r2SCAN predicts that V4Pt (space group R-3m) has a lattice constant a of 4.235 Å, a lattice constant c of 13.05 Å, a density of 9.805 g/cm³, a mean distance to the nearest neighbour of 2.520 Å and a shortest distance between two atoms of 2.427 Å.

r2SCAN gives nickel on the silicon site (NiSi) in B20 RuSi (on 1 of 16 sublattice sites) a lattice constant a of 4.698 Å, a mean distance from the doped site to its 13 nearest neighbours of 2.679 Å and a change in volume per atom of -0.496 %.

PBEsol gives sulfur on the nitrogen site (SN) in MnN (space group I4/mmm, #139) (on 1 of 16 sublattice sites) a lattice constant a of 2.938 Å, a lattice constant c of 4.094 Å, a mean distance from the doped site to its 6 nearest neighbours of 2.250 Å and a change in volume per atom of 3.782 %.

PBEsol gives GaCo4Y4 (space group C2/m, #12) a lattice constant a of 10.02 Å, a lattice constant b of 4.012 Å and a lattice constant c of 8.745 Å. In the lab, GaCo4Y4 (C2/m) shows a = 10.233, b = 4.115, c = 8.811 Å (single-crystal and powder diffraction, on the paper's own axes).

r2SCAN predicts that zirconium on the nickel site (ZrNi) in 2H-NiBaO3 (on 1 of 6 sublattice sites) has a lattice constant a of 5.714 Å, a lattice constant c of 4.895 Å, a mean distance from the doped site to its 6 nearest neighbours of 2.086 Å and a change in volume per atom of 4.787 %.

r2SCAN gives tin on the bismuth site (SnBi) in Sc2PBi (space group P6_3/mmc, #194) (on 1 of 8 sublattice sites) a lattice constant a of 3.887 Å, a lattice constant c of 13.75 Å, a mean distance from the doped site to its 6 nearest neighbours of 3.013 Å and a change in volume per atom of -0.608 %.

r2SCAN gives KS (space group P-62m, #189) a lattice constant a of 8.510 Å, a lattice constant c of 5.839 Å, a density of 1.936 g/cm³, a mean distance to the nearest neighbour of 2.655 Å and a mean distance from K to its 6 nearest neighbours of 3.221 Å. As measured, KS (P-62m) has a = 8.49, c = 5.84 Å (Na2O2 type, X-ray diffraction) and a density of 1.89 g/cm³ (Na2O2 type, sample heated to 320 C under N2).

PBEsol gives titanium on the tantalum site (TiTa) in NbTaLi2O6 (space group R3, #146) (on 1 of 4 sublattice sites) a lattice constant a of 5.127 Å, a lattice constant c of 13.79 Å, a mean distance from the doped site to its 6 nearest neighbours of 1.972 Å and a change in volume per atom of -0.455 %.

r2SCAN+rVV10 predicts that ReVMo2Te8 (space group Pmm2, #25) has a lattice constant a of 3.547 Å, a lattice constant b of 13.98 Å and a lattice constant c of 6.202 Å.

r2SCAN predicts that Li substituting for Pd (site 1 of 2) in D022 NbPd3 (space group I4/mmm) (16.7% Li) has a lattice constant a of 3.939 Å, a lattice constant c of 7.764 Å, a mean distance from the doped site to its 12 nearest neighbours of 2.762 Å and a change in volume per atom of -1.369 %.

r2SCAN gives a sheet of Pt4S3Se5 a lattice constant a of 3.639 Å, a lattice constant b of 12.61 Å and a height between the outermost atoms of 2.779 Å.

r2SCAN predicts that scandium on the hafnium site (Sc_{Hf}) in V2TaHfGe2 (space group P4mm, #99) (on 1 of 4 sublattice sites) has a lattice constant a of 3.628 Å, a lattice constant c of 7.181 Å, a mean distance from the doped site to its 5 nearest neighbours of 2.688 Å and a change in volume per atom of 0.124 %.

PBEsol gives D03 Fe3Ga (space group Fm-3m) a lattice constant a of 5.668 Å. Experimentally, Fe3Ga (Fm-3m) has a = 5.812 Å.

r2SCAN predicts that FeB-type YCu (space group Pnma) has a lattice constant a of 7.189 Å, a lattice constant b of 4.485 Å and a lattice constant c of 5.330 Å. In experiments on it, a = 7.094 Å (neutron diffraction, on the paper's own axes).

r2SCAN gives tungsten on the titanium site (WTi) (site 3 of 3) in Ti5MgN6 (space group C2/m, #12) (on 1 of 15 sublattice sites) a lattice constant a of 5.183 Å, a lattice constant b of 8.989 Å, a lattice constant c of 5.200 Å, a mean distance from the doped site to its 6 nearest neighbours of 2.142 Å and a change in volume per atom of 0.268 %.

r2SCAN gives Sc2S (space group P4/nmm, #129) a lattice constant a of 3.662 Å, a lattice constant c of 9.176 Å, a density of 3.292 g/cm³, a mean distance to the nearest neighbour of 2.546 Å and a shortest distance between two atoms of 2.535 Å.